MgTiTa2O8 (P2), Nb incorporated on the Ta sublattice (Nb_{Ta}) (6-fold site), 1 in 4
functional: DFT-PBEsol
calculated widest band gap in the vicinity of the Fermi level: 2.702 eV
calculated energy separation between the highest filled and lowest empty states: 2.702 eV

PdSn4 (Ccce), (110) face, 8.4 Å film
functional: DFT-PBE
remark: doubtful: it includes the strain energy of another functional's geometry
surface energy per unit area: 0.49 J m⁻²

HfNbCN (R3m), neutral C vacancy defect (Vac_{C}), 28-atom cell, from the pure elements
functional: DFT-r2SCAN
defect formation energy: 1.98 eV

Y2Sc2Si3 (P-6m2), (11-20) face, 7.1 Å film
functional: DFT-r2SCAN
electronic density of states near the Fermi level (within about 0.2 eV): 0.724 states/eV per atom

cobalt monoboride (Pnma), (001) face, 7.8 Å film
functional: DFT-PBEsol
Fermi-level density of states: 0.651 states/eV per atom

chalcopyrite GaAlP2, neutral P-on-Ga antisite (P_{Ga}), 32-atom cell, from the pure elements
functional: SevenNet-0 (machine-learned potential)
defect formation energy: 1.39 eV

ferrous sulfide (P4/nmm), atomically thin sheet, 1 layer
functional: PBE+D3(BJ)
cleavage energy: 0.49 J m⁻²

YIn2GaO6 (R3), neutral Ga self-interstitial (Ga_{i}), 40-atom cell
functional: DFT-PBE
largest displacement magnitude among host-lattice atoms: 0.535 Å

Pb3ZrTi2O9 (Pm), Sb incorporated on the Pb sublattice (Sb_{Pb}) (4-fold site), 1 in 6
functional: DFT-PBE
maximum local spin moment: 0.367 μ_B

TiPtSi (Pnma), (010) surface, 9.5 Å film
functional: DFT-r2SCAN
calculated energy band gap: 0.00 eV

Sn3SSe5 (R3)
functional: PBE+D3(BJ)
formation energy: -0.40 eV per atom

rutile-type osmium dioxide, (001) face, 6.4 Å film
functional: DFT-PBEsol
electronic density of states near the Fermi level (within about 0.2 eV): 0.512 states/eV per atom

GaBP2 (P3m1), (11-20) face, 3.5 Å film
functional: RPBE
EA: 4.19 eV

Hg2Zn3S4Se (R3m), (11-20) surface, 4.0 Å film
functional: DFT-PBEsol
average nearest-neighbour interatomic distance: 2.296 Å
extent of the slab's atomic coordinates along the surface normal: 2.600 Å
shortest interatomic contact: 2.234 Å

SnZnSSe (R3m)
functional: rev-vdW-DF2
orientationally averaged effective hole mass (harmonic average): 0.409 m0
Hill shear modulus: 12.05 GPa
aggregate Young's modulus Y (VRH): 31.49 GPa
c11: 76.54 GPa
c12: 24.87 GPa

Te (P3121), (0001) surface, 6.0 Å film
functional: DFT (LDA)
valence band maximum below the vacuum level: 5.72 eV
expt.: Te (P3121): ionisation energy = 4.9 eV (photoemission threshold)

CaMgF4 (P4/mmm)
functional: DFT-PBE
density ρ: 3.196 g/cm³
average nearest-neighbour interatomic distance: 2.245 Å
average distance between Ca and its 8 nearest neighbours: 2.334 Å
average distance between Mg and its 8 nearest neighbours: 2.227 Å

Cu3MgCd2P4 (P-42m)
functional: DFT-PBEsol
formation energy: 0.01 eV per atom

Al2O3 (Pnnm)
functional: MACE-MPA-0 (machine-learned potential)
formation energy: -3.10 eV per atom
expt.: Al2O3 (phase not stated): formation enthalpy = -1669.8 kJ/mol, or -3.4613 eV/atom (298 K)

radium, thin (110)-oriented layer, about 11 Å thick
functional: DFT-PBEsol
calculated energy band gap: 0.00 eV

In2GaSb3 (Imm2), (100) face, 4.5 Å film
functional: DFT-r2SCAN
average nearest-neighbour interatomic distance: 2.682 Å
extent of the slab's atomic coordinates along the surface normal: 2.897 Å
shortest interatomic contact: 2.606 Å

GeSi3 (Pmm2), P substituting for Si (site 2 of 3), under +1% of biaxial strain in the (100) plane ({110} on the underlying cubic axes), 1 in 24
functional: DFT-PBEsol
remark: doubtful
ΔE_sub: 0.28 eV

MgZn7O8 (Amm2), neutral Zn vacancy (site 2 of 4), 32-atom cell
functional: DFT-r2SCAN
total magnetic moment per cell: 2 μ_B
maximum local spin moment: 0.376 μ_B

LiNiOS (R3m), (11-20) face, 4.6 Å film
functional: DFT-PBEsol
electronic density of states near the Fermi level (within about 0.2 eV): 0.662 states/eV per atom

TiReSi (P-62m), (10-10) surface, 19.5 Å film
functional: DFT-r2SCAN
work function φ: 4.55 eV

SnGeBi4Te8 (P-1), atomically thin sheet, 2 layers
functional: rVV10
cleavage energy: 0.40 J m⁻²

Ca2SnGe (Amm2), (010) surface, 7.0 Å film
functional: DFT-r2SCAN
electronic density of states near the Fermi level (within about 0.2 eV): 0.517 states/eV per atom

SnSiGeC (R3m)
functional: DFT-PBE
V/N: 19.0 Å^3/atom

Ge2SSe (Pmc21), sheet, 2 layers
functional: HSE06@PBE
remark: doubtful
valence band maximum below the vacuum level: 4.88 eV
expt.: Ge2SSe (alloy, Pnma): ionisation energy = 5.6 eV (XPS)

MgCd2ZnS4 (P3m1), Sb incorporated on the Zn sublattice (Sb_{Zn}), 1 in 4
functional: DFT-PBEsol
remark: doubtful: the moment doesn't fit the electron count, so bands are partly filled on this k-mesh
total magnetic moment per cell: 0.890 μ_B
maximum local spin moment: 0.226 μ_B

SnGeSb2Se2Te3 (Cm), Pb substituting for Sb (next to 2 Se and 4 Te), 25% Pb
functional: DFT-PBEsol
cell parameter a: 13.27 Å
unit cell dimension b: 5.957 Å
unit cell dimension c: 9.342 Å
average distance from the dopant site to its 6 nearest neighbors: 3.065 Å
volume change per atom: 0.734 %

ThCd3 (P63/mmc), (0001) surface, 9.8 Å film
functional: DFT-PBEsol
remark: doubtful
electronic density of states near the Fermi level (within about 0.2 eV): 0.691 states/eV per atom